First-principles data

| crystal | symmetry | system | method | theoretical band-gap energy [eV] | experimental value |
|---|---|---|---|---|---|
| AuInSe2 | #121 | - | HSE06 | 2.37 | - |
| As2Te2S | #166 | start: HSE06 | GW (G0W0@HSE06) | 0.98 | - |
| ThW2SiC | #63 | - | r²SCAN | 0.00 | - |
| Ta8Rh | #148 | - | r²SCAN | 0.00 | - |
| Hf7ZrSn8F48 | #225 | - | r2SCAN0 | 6.72 | - |
| pyrochlore Ca2Nb2O7 | - | - | HSE06 | 2.93 | Ca2Nb2O7 (phase not stated): band gap 4.3 eV (powder) |
| Y16Al15VO48 | #2 | - | r2SCAN0 | 4.60 | - |
| BaS2 | #15 | - | HSE06 | 2.71 | BaS2 (C2/c): band gap 2.72 eV (nanostructure, diffuse reflectance) |
| thortveitite-type In2Ge2O7 | #12 | - | HSE06 | 3.83 | band gap 4.43 eV |
| K2HfSe3 | C2/m | - | HSE06 | 2.83 | - |
| Fe-langasite Sr3Fe3TaSi2O14 | - | - | r²SCAN | 2.14 | - |
| TlCuPS3 | P21/c | - | HSE06 | 2.98 | - |
| Sr9Ca17CdO27 | #160 | - | G0W0 with spin-orbit coupling | 5.93 | - |
| LaWN3 | #161 | - | G0W0 with spin-orbit coupling | 1.80 | band gap 1.2 eV (powder) |
| Ti3C2As | #194 | - | PBEsol | 0.00 | - |
| SrGa2Se4 | #66 | - | HSE06 | 2.78 | - |
| Ti2Sn3O10 | P-421m | - | HSE06 | 3.37 | - |
| Bi2Ge2Se5 | #164 | - | HSE06 | 0.95 | - |
| Zn4BeS5 | #82 | - | r²SCAN | 3.22 | - |
| Pb6GeO8 | #216 | - | DD-r2SCANH with spin-orbit coupling | 3.88 | - |
| ZrMo2O8 | #164 | - | HSE06 | 4.54 | - |
| Pb15Zr16NbO48 | #1 | - | HSE06 | 1.45 | - |
| Cu3HgTe2 | C2/m | - | r2SCAN+rVV10 | 0.00 | - |
| CuCd2AlSe4 | #82 | - | an optimally tuned hybrid with spin-orbit coupling | 2.15 | - |